We ran PET-MAD-S 1.6 (machine-learned potential) on Ti2TaSi2 (P4/mbm) and found that its K0 is 145 GPa. We ran HSE06 on the point defect Cl_S (site 2 of 2) in orthorhombic silver gallium sulfide (1 out of 16) and found that its calculated largest gap near EF is 1.381 eV, its calculated energy gap between occupied and unoccupied states is 0.452 eV, its total spin magnetic moment of the cell is 1 μ_B and its largest atomic spin magnetic moment is 0.259 μ_B. In experiments on AgGaS2 (Pna21), the band gap is 2.7 eV (nanostructure, 295 K, optical absorption). When In4AlP2Sb3 (Imm2) is calculated with HSE06, the volume per atom is 29.8 Å3/atom. We ran HSE06 on ScNi2Al2(100) surface (P4/nmm, #129) (thickness t = 5.7 Å) and found that its E_vac − EF is 4.23 eV. We ran TM on ReFeP(010) surface (Pnma, #62) (thickness t = 5.6 Å) and found that its total magnetic moment per atom is 0.29 μ_B/atom. We ran HSE06 on TaWCN(11-20) surface (P-6m2, #187) (thickness t = 5.8 Å) (remark: doubtful: it includes the strain energy of another functional's geometry) and found that its surface formation energy is 3.51 J m-2. When Rb2PdSSe(100) surface (Cmc2_1, #36) (thickness t = 7.4 Å) is calculated with HSE06, the calculated minimum direct energy gap is 1.409 eV. When HfNb2Sn(100) surface (P2_1/m, #11) (thickness t = 12.7 Å) is calculated with PBEsol, the surface formation energy is 2.27 J m-2. When germanium (I4/mmm, #139) is calculated with PBEsol, the volume per atom is 24.3 Å3/atom. Measurements on Ge (Fd-3m) find a volume of 22.63 Å³/atom (298 K, diffraction). When the point defect Ti_Zr (site 1 of 2) in Zr3Ir2NiZnAl2 (Cm, #8) (1 out of 9) is calculated with r2SCAN, the electronic density of states near the Fermi level (within about 0.4 eV) is 0.545 states/eV per atom. When Ba2Au (I4/mcm, #140) is calculated with HSE06, the electronic density of states near the Fermi level (within about 0.4 eV) is 0.824 states/eV per atom. We ran HISS on the point defect Si_Al (next to 6 Al, 2 Nb and 4 Ti) in Ti4NbAl5 (Cm, #8) (1 out of 15) and found that its electronic density of states near the Fermi level (within about 0.4 eV) is 0.458 states/eV per atom. When a neutral Hf vacancy (site 1 of 2) in Hf3Si (I4/mmm) (36-atom cell) is calculated with PBEsol, the electronic density of states near the Fermi level (within about 0.4 eV) is 0.839 states/eV per atom. When Mg4ScSe5(001) surface (I4/mmm, #139) (thickness t = 13.7 Å) is calculated with rev-vdW-DF2 (remark: doubtful: it includes the strain energy of another functional's geometry), the surface formation energy is 0.51 J m-2. When gallium vanadate (Cmcm, #63) is calculated with CHGNet 0.3.0 (machine-learned potential) (remark: without LO-TO splitting), the highest-frequency Γ mode without LO–TO splitting is 846 1/cm. When the neutral point defect Se_Sb in In3SbSe2 (I4/mmm, #139) (30-site supercell) is calculated with r²SCAN+SOC, the electronic density of states near the Fermi level (within about 0.4 eV) is 0.304 states/eV per atom. When NbW(010) surface (Amm2, #38) (thickness t = 11.2 Å) is calculated with r2SCAN, the avg. NN distance rNN is 2.654 angstrom, the distance between the top and bottom atomic planes of the slab is 9.712 angstrom and the separation of the closest pair of atoms is 2.499 angstrom. We ran PBEsol on Zr2Ti2C3N(11-20) surface (R-3m, #166) (thickness t = 7.9 Å) and found that its surface formation energy is 3.16 J m-2. When Cu2La2O2SSe (P4mm, #99) is calculated with r2SCAN, the effective mass of electrons is 0.60 mₑ. When Sc4CS3 (Cmmm, #65) is calculated with HISS, the K0 is 121 GPa. We ran AM05 on La5InSe4(110) surface (I4/m, #87) (thickness t = 13.7 Å) and found that its E_vac − EF is 2.12 eV. We ran r2SCAN on Mo6ScCo17 (C2) and found that its unit cell dimension a is 9.677 angstrom, its lattice parameter b is 8.797 angstrom and its lattice parameter c is 6.563 angstrom. We ran r2SCAN on Li substituting for Si (site 5 of 5) in SiC (P3m1) (1 in 35) and found that its total spin magnetic moment of the cell is 3 μ_B and its largest atomic spin magnetic moment is 0.382 μ_B. We ran HSEsol+SOC on Pb3S2Se(100) surface (Immm, #71) (thickness t = 8.4 Å) and found that its calculated minimum direct energy gap is 1.435 eV.